MVS run on intermetallic TaZrInAl (No. 99) (remark: doubtful) finished: electronic DOS in a window of about ±0.2 eV centered on the Fermi energy = 0.529 states/eV per atom, average electron speed at the Fermi level = 4.179 10⁵ m/s
vdW-DF2 run on AlB2-type CrB2, +1% biaxial strain in the (0001) plane finished: electronic DOS in a window of about ±0.2 eV centered on the Fermi energy = 0.752 states/eV per atom, average electron speed at the Fermi level = 2.845 10⁵ m/s, spin polarization P close to the Fermi level = 38.66 %, max. atomic spin moment ms = 1.245 μ_B; vs experiment: unstrained CrB2 (hexagonal C32 (AlB2-type), P6/mmm): ordered moment = 0.5 μB (single crystal, for Cr, neutron scattering)
SCAN run on A15 V3Au (No. 223) finished: electronic DOS in a window of about ±0.2 eV centered on the Fermi energy = 1.535 states/eV per atom
r2SCAN meta-GGA run on Ti4VIn3 (I4/mmm), +2% uniaxial strain along [100] finished: electronic DOS in a window of about ±0.2 eV centered on the Fermi energy = 0.567 states/eV per atom, energy relative to the unstrained structure = 2.191 meV per atom, longitudinal stress in uniaxial tension (+) or compression (−) = 2.011 GPa
HSE06 hybrid DFT run on intermetallic Pt4Ag3 (No. 139) finished: electronic DOS in a window of about ±0.2 eV centered on the Fermi energy = 0.554 states/eV per atom
DFT (PBEsol) run on intermetallic CaLi2Ga (No. 225) finished: electronic DOS in a window of about ±0.2 eV centered on the Fermi energy = 0.725 states/eV per atom, average electron speed at the Fermi level = 3.559 10⁵ m/s, arithmetic mean of the Voigt and Reuss shear moduli = 14.55 GPa, Young's modulus E in the Hill approximation = 37.78 GPa, Poisson's ratio (Hill) = 0.298, aggregate compressional wave velocity VP = 4.356 km s⁻¹
HSE06 hybrid DFT run on hafnium indium carbide (Hf2In2C) (No. 166), +3% biaxial strain in the (0001) plane, other dimensions held finished: electronic DOS in a window of about ±0.2 eV centered on the Fermi energy = 0.287 states/eV per atom, energy relative to the unstrained structure = 28.37 meV per atom, mean biaxial stress (tension positive) = 7.287 GPa
r2SCAN meta-GGA run on Zr2Ti4FeAs2 (Amm2), on the lattice of Hf4Zr2FeAs2 finished: electronic DOS in a window of about ±0.2 eV centered on the Fermi energy = 0.975 states/eV per atom
DFT-LDA run on intermetallic PdNiAu6 (No. 139), +2% biaxial strain in the (001) plane, other dimensions held finished: electronic DOS in a window of about ±0.2 eV centered on the Fermi energy = 0.511 states/eV per atom
r2SCAN meta-GGA run on intermetallic Ni3Fe (No. 194) finished: electronic DOS in a window of about ±0.2 eV centered on the Fermi energy = 0.648 states/eV per atom, spin polarization P close to the Fermi level = -60.07 %, arithmetic mean of the Voigt and Reuss shear moduli = 102.2 GPa, Young's modulus E in the Hill approximation = 264.5 GPa, max. atomic spin moment ms = 3.188 μ_B, E − E(Pm-3m) = 21.48 meV per atom; vs experiment: Ni3Fe (Cu3Au type, Pm-3m): ordered moment = 2.99 μB (for Fe, ordered state)
DFT (PBEsol) run on kotulskite (PdTe) (P63/mmc), +1.5% shear strain between [1-100] and [0001] finished: electronic DOS in a window of about ±0.2 eV centered on the Fermi energy = 0.475 states/eV per atom, average electron speed at the Fermi level = 5.996 10⁵ m/s, energy relative to the unstrained structure = 0.218 meV per atom, shearing stress = 0.295 GPa
r2SCAN meta-GGA run on Nb3TiC2N2 (P3m1) finished: electronic DOS in a window of about ±0.2 eV centered on the Fermi energy = 0.372 states/eV per atom
MS-B86bl run on Pt3Ni (P4/mmm) finished: electronic DOS in a window of about ±0.2 eV centered on the Fermi energy = 0.953 states/eV per atom, average electron speed at the Fermi level = 4.374 10⁵ m/s, spin polarization P close to the Fermi level = -5.68 %, max. atomic spin moment ms = 1.028 μ_B
DFT (PBEsol) run on intermetallic NiAl4 (No. 87) finished: electronic DOS in a window of about ±0.2 eV centered on the Fermi energy = 0.415 states/eV per atom
r2SCAN+SOC run on intermetallic LaCoGa6 (No. 123) finished: electronic DOS in a window of about ±0.2 eV centered on the Fermi energy = 0.379 states/eV per atom
r2SCAN meta-GGA run on SiC (No. 115) finished: electronic DOS in a window of about ±0.2 eV centered on the Fermi energy = 0.232 states/eV per atom
DFT (PBEsol) run on intermetallic Ir2Ag3Cu2 (No. 12) finished: electronic DOS in a window of about ±0.2 eV centered on the Fermi energy = 0.961 states/eV per atom
optB86b-vdW run on intermetallic YCo2Ga2 (No. 139) finished: electronic DOS in a window of about ±0.2 eV centered on the Fermi energy = 0.563 states/eV per atom
LAK run on Zr6FeGaSn (P-6), -1% biaxial strain in the (0001) plane finished: electronic DOS in a window of about ±0.2 eV centered on the Fermi energy = 1.041 states/eV per atom
r2SCAN meta-GGA run on intermetallic Ti5W4Al (No. 123) finished: electronic DOS in a window of about ±0.2 eV centered on the Fermi energy = 1.173 states/eV per atom
DFT (PBEsol) run on ordered HgSnS0.5Te1.5 (No. 47) finished: electronic DOS in a window of about ±0.2 eV centered on the Fermi energy = 0.366 states/eV per atom
rev-vdW-DF2 run on Zr2VS4Se2 (P3m1) finished: electronic DOS in a window of about ±0.2 eV centered on the Fermi energy = 0.355 states/eV per atom, spin polarization P close to the Fermi level = -14.11 %, max. atomic spin moment ms = 0.974 μ_B
r2SCAN+rVV10 run on RuPdSb (F-43m) finished: electronic DOS in a window of about ±0.2 eV centered on the Fermi energy = 0.532 states/eV per atom, average electron speed at the Fermi level = 5.675 10⁵ m/s
HSE06 hybrid DFT run on cobalt silicide (Co3Si) (No. 225), on the lattice of Ru3Si finished: electronic DOS in a window of about ±0.2 eV centered on the Fermi energy = 0.371 states/eV per atom, spin polarization P close to the Fermi level = -37.48 %, max. atomic spin moment ms = 2.074 μ_B
rSCAN run on Al3CoNi (P3m1), on the lattice of Al3NiPt finished: electronic DOS in a window of about ±0.2 eV centered on the Fermi energy = 0.610 states/eV per atom
r2SCAN meta-GGA run on Sr4AuCu3 (Pmm2), on the lattice of Ca4AuCu3 finished: electronic DOS in a window of about ±0.2 eV centered on the Fermi energy = 0.529 states/eV per atom
MS-B86bl run on monoclinic NbTe2 (C2/m), +3% biaxial strain in the (010) plane finished: electronic DOS in a window of about ±0.2 eV centered on the Fermi energy = 0.421 states/eV per atom
DFT (PBEsol) run on Heusler FeCo2Ga finished: electronic DOS in a window of about ±0.2 eV centered on the Fermi energy = 0.291 states/eV per atom, average electron speed at the Fermi level = 5.862 10⁵ m/s, spin polarization P close to the Fermi level = 52.25 %, max. atomic spin moment ms = 2.718 μ_B
WC run on Se (No. 221), at 1.5 GPa finished: electronic DOS in a window of about ±0.2 eV centered on the Fermi energy = 0.471 states/eV per atom, average electron speed at the Fermi level = 16.65 10⁵ m/s
TASK run on calcium rhenium oxide (Ca2ReO4) (No. 139) finished: electronic DOS in a window of about ±0.2 eV centered on the Fermi energy = 0.249 states/eV per atom
r2SCAN+SOC run on nickel antimonide (Ni3Sb2) (No. 72) finished: electronic DOS in a window of about ±0.2 eV centered on the Fermi energy = 0.453 states/eV per atom
DFT-LDA run on VO2(R) finished: electronic DOS in a window of about ±0.2 eV centered on the Fermi energy = 0.652 states/eV per atom, spin polarization P close to the Fermi level = 47.19 %, max. atomic spin moment ms = 0.685 μ_B